DFT results

rev-vdW-DF2 predicts that rhombohedral Al2Se4Zn [R-3m] has a V/N of 23.7 A^3/atom. When Al2Se4Zn (I-4) is measured, the volume is 23.58 Å³/atom (diffraction).
r2SCAN+rVV10 predicts that monoclinic MoReSe6Ti [Cm] (biaxially strained by -2.4% in the (010) plane) has a V/N of 20.1 A^3/atom.
MACE-MPA-0+D3(BJ) (machine-learned potential) predicts that monoclinic Hf2S4Se2Ti [Cm] (biaxially strained by +0.5% in the (001) plane) has a V/N of 21.6 A^3/atom.
r2SCAN+D3(BJ) gives monoclinic Br2NbSe [C2] a V/N of 27.4 A^3/atom.
PBEsol gives orthorhombic CdClCs2I3 [Immm] a V/N of 42.2 A^3/atom.
r2SCAN+D3(BJ) gives orthorhombic BaH4O4P2 [Ccce] (-1% [001] uniaxial strain) a V/N of 12.9 A^3/atom. In the lab, unstrained BaH4O4P2 (Ccce) shows a volume of 13.64 Å³/atom (296 K, diffraction).
PBEsol gives A-type O3Y2 a V/N of 13.2 A^3/atom. In the lab, O3Y2 (Ia-3) shows a volume of 14.90 Å³/atom (295 K, diffraction).
MEAM (force field) predicts that face-centered cubic Rh (+2.4% [111] uniaxial strain) has a V/N of 13.9 A^3/atom. In the lab, unstrained Rh (Fm-3m) shows a volume of 13.75 Å³/atom (diffraction).
SevenNet-l3i5 (machine-learned potential) predicts that MoRu2Ni [P4/mmm] (+0.8% uniaxial strain along [100]) has a V/N of 13.7 A^3/atom.
SevenNet-0 (machine-learned potential) predicts that tetragonal Br4Cl2In2Pd [I4/mmm] (-0.5% [001] uniaxial strain) has a V/N of 29.6 A^3/atom.
MACE-MPA-0 (machine-learned potential) predicts that K2Mg2SbBi [I-4m2] has a V/N of 33.7 A^3/atom.
r2SCAN gives rhombohedral Ru4Sc3V [R-3m] (biaxially strained by -0.75% in the (0001) plane) a V/N of 15.4 A^3/atom.
PBEsol predicts that orthorhombic GeNiZr [Pnma] has a V/N of 15.2 A^3/atom.
MACE-MPA-0 (machine-learned potential) gives TiFeCoGa [F-43m] a V/N of 12.3 A^3/atom.
r2SCAN predicts that cubic LaAlO3 [Pm-3m] has a V/N of 10.8 A^3/atom. Measurements on it find a volume of 11.11 Å³/atom (diffraction).
PBEsol gives tetragonal Al2PbS4 [I422] a V/N of 22.4 A^3/atom.
MS-PBEl predicts that rhombohedral BiGaTe3 [R3m] has a V/N of 29.1 A^3/atom.
optPBE-vdW predicts that Mn2Pd3Ni [C2/m] (-2.4% uniaxial strain along [010]) has a V/N of 14.4 A^3/atom.
HSE06 predicts that monoclinic CdCu2Se2SiTe2 [C2] (-1% [001] uniaxial strain) has a V/N of 25.3 A^3/atom.
r2SCAN predicts that tetragonal Ge2HfO8Ti [I-4] (biaxially strained by -1.6% in the (001) plane) has a V/N of 9.7 A^3/atom.
vdW-DF-C09 gives ScBi2FeO6 [R-3] a V/N of 12.8 A^3/atom.
r2SCAN predicts that CuBr2 [Pa-3] (remark: doubtful) has a V/N of 21.9 A^3/atom. Measurements on CuBr2 (C2/m) find a volume of 25.58 Å³/atom (293 K, diffraction).
PET-OMat-S (machine-learned potential) gives tetragonal CrMgRh2 [P4/mmm] a V/N of 14.4 A^3/atom.
PET-OMat-S (machine-learned potential) gives cubic TaW2 [Fd-3m] a V/N of 17.6 A^3/atom.
vdW-DF3-opt1 gives tetragonal BeCaO2 [I-42d] (biaxially strained by +0.5% in the (001) plane) a V/N of 10.1 A^3/atom.
r2SCAN gives monoclinic RbSc5Te8 [C2/m] (+2% [100] uniaxial strain) a V/N of 32.5 A^3/atom.
LDA predicts that trigonal CNb2STe [P3m1] has a V/N of 17.0 A^3/atom.
PET-OMat-S (machine-learned potential) predicts that orthorhombic Br2IPbRb [Cmc2_1] has a V/N of 41.0 A^3/atom.
PBEsol predicts that tetragonal O3SrTi [I4/mcm] (biaxially strained by -1% in the (001) plane) has a V/N of 11.7 A^3/atom. Measurements on unstrained O3SrTi (I4/mcm) find a volume of 11.84 Å³/atom (diffraction).
PET-OMat-S (machine-learned potential) gives cubic BaS3V [Pm-3m] a V/N of 21.5 A^3/atom. When BaS3V (P63/mmc) is measured, the volume is 21.97 Å³/atom (diffraction).
PET-OMat-S (machine-learned potential) gives Au2GeTe3 [Imm2] a V/N of 31.4 A^3/atom.
PBEsol gives rhombohedral In7Te10 [R32] (biaxially strained by +0.75% in the (0001) plane) a V/N of 35.8 A^3/atom. Measurements on unstrained In7Te10 (R32) find a volume of 35.52 Å³/atom (diffraction).